Q: What does PET-MAD-S 1.6 (machine-learned potential) give for Sr$_{3}$V$_{2}$O$_{8}$ (strontium orthovanadate) (#166) ((10-10) in-plane biaxial strain of -3%)?
A: The strain energy is 15.97 meV per atom and the avg. in-plane stress (+ = tension) is -6.222 GPa.

Q: What does DFT (PBEsol) give for RhTiAs (#216) (under uniaxial strain of -1% in the [111] direction)?
A: The strain energy is 1.050 meV per atom and the applied uniaxial stress (σ > 0 for tension) is -2.035 GPa.

Task: estimate the DFT-LDA result for K2Li2SeTe (P4mm) (-1.2% uniaxial strain along [110]).
Answer: ε(0) 8

Task: estimate the SevenNet-l3i5 (machine-learned potential) result for MnAl (manganese aluminum) (#221) ((111) in-plane biaxial strain of +2%).
Answer: strain energy 7.380 meV per atom and avg. in-plane stress (+ = tension) 4.364 GPa

Q: What does vdW-DF2 give for MgTa$_{2}$O$_{6}$ (magnesium ditantalate) (#12)?
A: The calculated electronic band gap is 4.3 eV.
In the lab, MgTa2O6 (P42/mnm) shows a band gap of 4.28 eV (absorption edge in optical transmission).

Q: What does BEEF-vdW give for InAlSc$_{2}$ (#225)?
A: The lowest optical-branch frequency at the BZ center (negative for an imaginary mode) is 169.6 cm^-1.

Q: What does HISS give for Mg2Cd2Zn2Se3S3 (P1)?
A: The calculated electronic band gap is 3.2 eV.

Task: estimate the PET-OMat-S+D3(BJ) (machine-learned potential) result for ZnSiN$_{2}$ (zinc silicon nitride) (#160) ((10-10) in-plane biaxial strain of -1%).
Answer: volume 10 A^3/atom